Calculated properties

GW (G₀W₀@HSE06) run on Y3BiO7 (space group Cmcm) finished: calculated bandgap = 3.65 eV
GW (G₀W₀@HSE06) run on Cu3TaS3Te (space group R3m), +3.38% shear strain between [0001] and [1-100] finished: calculated bandgap = 2.72 eV
optB88-vdW run on MgGe3O4 (space group I4mm) finished: calculated bandgap = 1.92 eV
DSH run on MgCd2S2Te (space group P3m1), +4.5% biaxial strain in the (0001) plane, other dimensions held finished: calculated bandgap = 1.57 eV
HISS run on ZrMnCoSi (space group F-43m) finished: calculated bandgap = 1.86 eV
HSEsol run on Ag3CuNi2Sn2 (space group Amm2) finished: calculated bandgap = 0.00 eV
DFT (PBEsol) run on Ba4SSe3 (space group Pmmm) finished: calculated bandgap = 1.86 eV
PBEsol+DMFT run on NiSiO3 (space group R-3), under uniaxial strain of -0.75% in the [0001] direction (remark: doubtful: the differences between the cells may be largely numerical noise or rounding) finished: calculated bandgap = 5.68 eV
GW (G₀W₀@r²SCAN) run on ordered Sn0.75Ge0.25O2 (space group P-4m2) finished: calculated bandgap = 3.09 eV
HSE06 hybrid DFT run on Ga2Al3N5 (space group R3m) finished: calculated bandgap = 4.18 eV; vs measured: Ga2Al3N5 (alloy, P63mc): band gap 5.0 eV (film, 10 K, band-edge photoluminescence peak)
OFR2 run on TiPdPt (space group P6_3/mmc) finished: calculated bandgap = 0.00 eV
HSE06 hybrid DFT run on Al2In2N2PAs (space group P1) finished: calculated bandgap = 1.52 eV
LC-ωPBE run on Hg8S3SeTe4 (space group P3m1) finished: calculated bandgap = 3.90 eV
HSE06 hybrid DFT run on Ge5SSe2Te2 (space group R3m), +1% biaxial strain parallel to (0001) finished: calculated bandgap = 0.56 eV
M06-2X run on Al6PAs5 (space group P-4m2), at 3 GPa finished: calculated bandgap = 3.99 eV
HSE06 hybrid DFT run on ordered K2Se0.5S2.5 (space group Cm) finished: calculated bandgap = 2.18 eV